r2SCAN gives Cu3NbSe4 (I-42m, no. 121) an ε∞ (r2SCAN) of 15.42.

r2SCAN predicts that RbCN (Pmmn) has an ε∞ (r2SCAN) of 2.05.

r2SCAN predicts that Na2TlBO3 (Pmmn) has an ε∞ (r2SCAN) of 3.65.

r2SCAN predicts that CsAu3S2 (P-3m1, no. 164) has an ε∞ (r2SCAN) of 5.58.

r2SCAN gives CaLu2Te2Br4 (C2/m) an ε∞ (r2SCAN) of 4.40.

r2SCAN predicts that NH4I (P4/nmm) has an ε∞ (r2SCAN) of 3.24.

r2SCAN gives wolframite-type GaTaO4 an ε∞ (r2SCAN) of 4.63.

r2SCAN predicts that CdSiAs2 (Pna21, no. 33) has an ε∞ (r2SCAN) of 10.95. When CdSiAs2 (I-42d) is measured, the electronic permittivity is 11.6 (in the basal plane).

r2SCAN gives Ag2CdTeI2 (Imm2) an ε∞ (r2SCAN) of 5.61.

r2SCAN gives HgZn(SCN)4 (I-4, no. 82) an ε∞ (r2SCAN) of 3.38.

r2SCAN gives famatinite-type InGa3P4 an ε∞ (r2SCAN) of 9.53.

r2SCAN gives Na2LiAlF6 (P21/c) an ε∞ (r2SCAN) of 1.90.

r2SCAN predicts that Cd2SbP2Br (C2/c, no. 15) has an ε∞ (r2SCAN) of 8.51.

r2SCAN predicts that scheelite-type TlReO4 has an ε∞ (r2SCAN) of 3.77.

r2SCAN predicts that Na2SbAsSe4 (C2, no. 5) has an ε∞ (r2SCAN) of 9.25.

r2SCAN gives FeOCl-type ZrNCl an ε∞ (r2SCAN) of 4.99. As measured, ZrNCl (R-3m) has an electronic permittivity of 5 (in the basal plane, optical reflectivity).

r2SCAN gives TlAlF4 (C2/c, no. 15) an ε∞ (r2SCAN) of 2.69.

r2SCAN predicts that Hg3OI (P-1, no. 2) has an ε∞ (r2SCAN) of 6.51.

r2SCAN predicts that PbICl3 (C2/m, no. 12) has an ε∞ (r2SCAN) of 4.35.

r2SCAN predicts that TlAl3(BO3)4 (R32, no. 155) has an ε∞ (r2SCAN) of 3.56.

r2SCAN predicts that KBr2Cl (P21/m, no. 11) has an ε∞ (r2SCAN) of 4.29.

r2SCAN gives PbI2 (P42/nmc, no. 137) an ε∞ (r2SCAN) of 6.33. As measured, PbI2 (P-3m1) has an electronic permittivity of 7.2 (single crystal, in the basal plane, 300 K, spectroscopic ellipsometry).

r2SCAN predicts that cubic ZnIn2S4 (Fd-3m) has an ε∞ (r2SCAN) of 6.52. As measured, ZnIn2S4 (layered) has an electronic permittivity of 6 (in the basal plane, 300 K, infrared).

r2SCAN predicts that NaSbTe2 (R-3m, no. 166) has an ε∞ (r2SCAN) of 14.02.